First-principles data

According to PBEsol, LiW2O4 (Fd-3m) (at 3 GPa) has a unit-cell parameter a of 8.259 Å, a ρ of 10.35 g/cm^3, an average nearest-neighbor distance ⟨dNN⟩ of 1.855 Å, a minimum first-shell coordination distance d_min of O of 1.767 Å, a maximum first-shell bond length around oxygen of 1.767 Å and a (V − V0)/V0 of -1.492 %.

According to PBE+U, Cd4Cr6O13 (I-43m) has a unit-cell parameter a of 9.098 Å.

According to PBE, HoMo3Ni9 (Imm2) has a unit-cell parameter a of 4.703 Å, a b-axis length of 8.490 Å and a unit-cell edge length c of 8.494 Å.

At the PBE+D3(BJ) level, NbS2Cl2 (C2/m) (-2.4% uniaxial strain parallel to [001]) shows a unit-cell parameter a of 6.203 Å, a b-axis length of 11.10 Å, a unit-cell edge length c of 6.440 Å, a ρ of 3.629 g/cm^3, an average nearest-neighbor distance ⟨dNN⟩ of 2.323 Å and a minimum first-shell coordination distance d_min of Nb of 2.483 Å. In the lab, NbS2Cl2 (C2/m) shows a = 6.278, b = 11.091, c = 6.693 Å (crystal structure determination, on the paper's own axes). In the lab, unstrained NbS2Cl2 (monoclinic, C2/m) shows a density of 3.45 g/cm³ (X-ray density).

According to r²SCAN, GaBN2 (P3m1) (biaxial ε∥ = +1.6%, (0001) plane) has a unit-cell parameter a of 2.932 Å, a unit-cell edge length c of 14.30 Å, a ρ of 5.079 g/cm^3, an average nearest-neighbor distance ⟨dNN⟩ of 1.676 Å, a minimum first-shell coordination distance d_min of B of 1.501 Å and a maximum first-shell bond length around boron of 1.530 Å.

According to PBE+U, LiFeAl10O17 (R3m) has a unit-cell parameter a of 5.665 Å and a unit-cell edge length c of 35.26 Å.

At the PBEsol level, GeSi2O6 (C2) (+1.6% uniaxial strain parallel to [001]) shows a unit-cell parameter a of 8.611 Å, a b-axis length of 4.914 Å, a unit-cell edge length c of 5.611 Å, a ρ of 3.145 g/cm^3, an average nearest-neighbor distance ⟨dNN⟩ of 1.650 Å and a minimum first-shell coordination distance d_min of Si of 1.633 Å.

At the PBEsol level, hcp Co (P63/mmc) (-1% uniaxial strain parallel to [0001]) shows a unit-cell parameter a of 2.459 Å, a unit-cell edge length c of 3.923 Å, a ρ of 9.529 g/cm^3, an average nearest-neighbor distance ⟨dNN⟩ of 2.421 Å, a minimum first-shell coordination distance d_min of Co of 2.421 Å and a maximum first-shell bond length around cobalt of 2.459 Å. Experimentally, unstrained Co (hcp, P63/mmc) has a = 2.51 Å (298 K). Experimentally, unstrained Co (hexagonal, P63/mmc) has a density of 8.9 g/cm³ (298 K).